- L10 FePt, +1.5% biaxial strain in (001), no Poisson relaxation: SCAN computed band gap E$_{g}$ 0.00 eV
- TiNbN$_{2}$ in P4/mmm, no. 123: PET-OMAD-S (machine-learned potential) ΔE (vs. C2/m phase) 20.49 meV atom⁻¹
- LiCu$_{2}$P$_{2}$ in I4/mmm, no. 139, +1.2% [001] uniaxial strain: GGA-PBEsol computed band gap E$_{g}$ 0.00 eV
- Pd$_{2}$Ag$_{3}$ in P4/mmm, no. 123: DFT-LDA ρ 11.62 g/cm3, average nearest-neighbour interatomic distance 2.708 Å, lattice parameter along the a axis 3.196 Å, c 15.02 Å, average first-shell bond length around the Ag site 2.773 Å
- rocksalt HfC: DFT-LDA DOS within ~0.2 eV of E$_{F}$ 0.144 states/eV per atom
- Fe$_{2}$TiO$_{5}$ in Cmc2$_{1}$, no. 36, -3% [100] uniaxial strain: GGA-PBE longest Ti bond length in the first coordination shell 2.135 Å, average Poisson strain 1.366 %
- t-Se, under 1 GPa pressure: DFT-LDA (remark: doubtful: it includes the strain energy of another functional's geometry) ΔH relative to C2/m -20.63 meV atom⁻¹
- rhombohedral BaTiO$_{3}$, +3% [0001] uniaxial strain: GGA-PBEsol lattice parameter along the a axis 5.633 Å, c 7.149 Å, ρ 5.914 g/cm3, average nearest-neighbour interatomic distance 2.057 Å, shortest Ba–neighbor distance in the first coordination shell 2.790 Å, longest Ba bond length in the first coordination shell 2.983 Å; vs experiment: unstrained BaTiO3 (R3m): a = 5.654, c = 6.954 Å (diffraction); unstrained BaTiO3 (tetragonal, P4mm): density = 6.06 g/cm³ (single crystal, 299 K)
- Sc$_{2}$AlN$_{3}$ in Immm, no. 71: optB88-vdW computed min. direct gap 1.663 eV
- ordered KCl$_{0.5}$Br$_{0.5}$ in P4/mmm, no. 123: HSE06@PBE computed min. direct gap 5.316 eV
- ordered Ga$_{0.25}$Al$_{0.75}$As in Pm, no. 6, +1.5% shear deformation between [001] and [100]: DFT-LDA computed min. direct gap 0.875 eV; vs experiment: unstrained Ga0.25Al0.75As (alloy, F-43m): smallest direct gap = 2.42 eV (300 K, Schottky barrier photoresponse)
- CrI$_{2}$ in P2$_{1}$, no. 4, (010) biaxial strain, ε = +4.5%: r²SCAN+D3(BJ) net spin moment 0.00 Bohr magnetons per atom
- VPtTe$_{4}$ in P2/m, no. 10: GGA-PBE net spin moment 0.27 Bohr magnetons per atom
- trigonal GeSb$_{4}$Te$_{7}$, +2% biaxial strain in (0001), no Poisson relaxation: rVV10 (remark: doubtful) strain-induced change in total energy 7.416 meV atom⁻¹
- Zn$_{6}$CN$_{2}$Te in Pmn2$_{1}$, no. 31, (100) biaxial strain, ε = +3.6%: GGA-PBE strain-induced change in total energy 9.133 meV atom⁻¹, mean in-plane normal stress in the tension-positive convention 2.141 GPa
- MgZn$_{5}$O$_{6}$ in P31m, no. 157, (0001) biaxial strain, ε = -2.25%: GGA-PBE out-of-plane strain ε$_{⊥}$ for the (0001) orientation 2.056 %
- H$_{2}$Mg$_{2}$SiO$_{5}$ in Imm2, no. 44: SCAN hole effective mass m$_{h}$* harmonically averaged over directions 6.641 mₑ
- Mg$_{2}$CdZnS$_{4}$ in Pm, no. 6: GGA-PBEsol (remark: doubtful: it includes the strain energy of another functional's geometry) E$_{f}$ -1.06 eV per atom
- Ag$_{2}$PbSnS$_{5}$ in P3m1, no. 156: rev-vdW-DF2 DOS within ~0.2 eV of E$_{F}$ 0.596 states/eV per atom
- LuGa$_{3}$O$_{6}$ in Cm, no. 8, (010) biaxial strain, ε = -1.2%: SevenNet-0 (machine-learned potential) strain-induced change in total energy 2.860 meV atom⁻¹, mean in-plane normal stress in the tension-positive convention -3.191 GPa
- BeZn$_{3}$Te$_{4}$ in P3m1, no. 156: HSE06 hybrid DFT computed min. direct gap 2.543 eV
- ordered MoS$_{1.5}$Se$_{0.5}$ in P-3m1, no. 164: optB86b-vdW (remark: doubtful: it includes the strain energy of another functional's geometry) E$_{f}$ -0.96 eV per atom
- Cd$_{4}$Zn$_{2}$SSe$_{5}$ in P3m1, no. 156, (0001) biaxial strain, ε = -1%: r2SCAN meta-GGA lattice parameter along the a axis 4.143 Å, c 20.91 Å, ρ 5.382 g/cm3, average nearest-neighbour interatomic distance 2.522 Å, shortest Zn–neighbor distance in the first coordination shell 2.446 Å, longest Zn bond length in the first coordination shell 2.508 Å
- AuBiSe$_{2}$ in R-3m, no. 166: GGA-PBEsol computed band gap E$_{g}$ 0.00 eV